First-principles data

We ran r2SCAN on Na₂MgMn₂P₂F₂ (I4/mmm) and found that its mean atomic volume is 14.8 A^3/atom.

When La (lanthanum) (P4₂/mnm) (no spin) is calculated with r2SCAN, the mean atomic volume is 37.9 A^3/atom. Experimentally, La (Fm-3m) has a volume of 37.13 Å³/atom (diffraction).

We ran r²SCAN+rVV10 on AuScTe₃ (P1) and found that its mean atomic volume is 28.3 A^3/atom.

When CaAgVO4 (P-1) (no spin) is calculated with r²SCAN+U, the mean atomic volume is 13.3 A^3/atom. Experimentally, CaAgVO4 (Pnma) has a volume of 13.83 Å³/atom (diffraction).